DFT results

PBEsol gives Nb2O3 in R-3, No. 148 a theoretical energy band gap of 0.18 eV.
HSE06 predicts that Zn substituting for Cu (ZnCu) in ZrCuSi in Pnma, No. 62 (1 in 8) has a density of states N(E) averaged over approximately EF ± 0.4 eV of 0.314 states/eV per atom.
r2SCAN+D3(BJ) gives the (100) B5As3Sb2 surface in C2, No. 5 (11.7 Å film) an ionization potential of 5.42 eV.
r2SCAN predicts that the (010) surface of MnSbSe2Br in Pnma (7.9 Å film) (remark: not the ground state) has a γ_surf of 0.31 J/m2.
HSE06 gives the (10-10) Hf2NbC3 surface in P-3m1, No. 164 (8.4 Å film) (remark: doubtful: it includes the strain energy of another functional's geometry) a γ_surf of 3.77 J/m2.
WC gives the (010) Ga2Ti2O7 surface in P21/c, No. 14 (4.9 Å film) (remark: doubtful: it includes the strain energy of another functional's geometry) a γ_surf of 0.78 J/m2.
PET-OMat-S (machine-learned potential) predicts that Pd2FePt3Co2Ni2 in I4mm, No. 107 has a polycrystalline shear modulus in the Voigt-Reuss-Hill approximation of 72.57 GPa, an E_Hill of 192.1 GPa, a highest zone-center phonon frequency of the computed cell of 232.9 1/cm, an E_mix (ref. PdFe2CoNi and PdPt2CoNi, both P4mm) of -4.241 meV/atom, a VRH Poisson's ratio of 0.324 and a longitudinal sound velocity vl (polycrystalline) of 4.538 km s⁻¹.
SevenNet-l3i5 (machine-learned potential) gives V2Co5Ni in I4/mmm, No. 139 a transverse acoustic velocity vT in polycrystalline form of 3.176 km s⁻¹ and a Debye temperature from elastic constants of 478.5 K.
r2SCAN predicts that Sc2AsSb in R-3m, No. 166 has a density of states N(E) averaged over approximately EF ± 0.2 eV of 0.151 states/eV per atom and an average Fermi velocity of 6.665 10⁵ m/s.
Experimentally, PrRuGe (P4/nmm) has an ordered moment of 2.39 μB (for Pr, by neutron diffraction). BEEF-vdW predicts that PrRuGe in P4/nmm, No. 129 has a density of states N(E) averaged over approximately EF ± 0.2 eV of 1.857 states/eV per atom, a spin polarization P close to the Fermi level of 63.96 % and a largest single-site spin moment (m_max) of 2.165 μB.
HSE06 gives C substituting for P (CP) in In4PAs2Sb in P-4m2, No. 115 (1 in 4) a theoretical max. energy gap near EF of 0.228 eV and a theoretical E_gap (HOMO-LUMO) of 0.000 eV.
SevenNet-l3i5+D3(BJ) (machine-learned potential) predicts that ZrO2I2 in P-1, No. 2 has a bulk modulus K of 21 GPa.
PBEsol predicts that Au substituting for Zn (AuZn) in Cd3ZnSe3Te in Pm, No. 6 (1 in 4) has a substitution energy E_sub of 1.91 eV.
HSE06 predicts that Nb substituting for Zr in a sheet of ZrTiI4 (1 in 6) (remark: doubtful) has a CBM depth below vacuum of 3.40 eV.
HSEsol predicts that the (11-20) CdHgSSe surface in P3m1, No. 156 (4.2 Å film) has a CBM depth below vacuum of 3.66 eV.
HSE06 predicts that Pd substituting for Zr in Ruddlesden-Popper Ba2ZrO4 in I4/mmm (1 in 5) has a substitution energy E_sub of 9.48 eV.
vdW-DF3-opt1 gives SrCaAuZn3 in Cm, No. 8 a density of states N(E) averaged over approximately EF ± 0.4 eV of 0.587 states/eV per atom.
LDA gives the (110) surface of In2HfCl2Br4 in C2/m (11.7 Å film) a theoretical direct band gap of 2.698 eV.
PBEsol gives a neutral Te vacancy (4-fold site) in AuAgTe4 in P2/c (24-atom cell) an average outward displacement of the defect's nearest neighbors of 0.083 Å and a maximum host-atom displacement of 0.288 Å.
r2SCAN gives Rb2SrZn2Se4 in C2/m, No. 12 a reciprocal of the direction-averaged inverse hole effective mass of 0.845 m_e.
TASK gives SnGe2Si5 in I-42m an E_onset (α = 10 μm⁻¹) of 2.671 eV, a reflectivity at 589 nm of 34.91 %, a refractive index n (λ = 589 nm) of 3.888, a 589 nm extinction coefficient of 0.033, a refractive index n (λ = 193 nm) of 1.140 and a 193 nm extinction coefficient of 2.819.
r2SCAN predicts that a neutral K antisite on the La site (KLa) in KLaFe2O6 in P4/mmm, No. 123 (40-atom cell, from the pure elements) (remark: doubtful) has a ΔEf of 7.94 eV.
When undoped Ag2CO3 (monoclinic, P21/m) is measured, the band gap is 2.5 eV. LDA gives Ir substituting for Ag in Ag2CO3 in P21/m (6.25% Ir) a theoretical max. energy gap near EF of 0.244 eV and a theoretical E_gap (HOMO-LUMO) of 0.244 eV.
HSE06 predicts that the (100) KAuCl2 surface in C2/m, No. 12 (8.1 Å film) has a CBM depth below vacuum of 2.20 eV.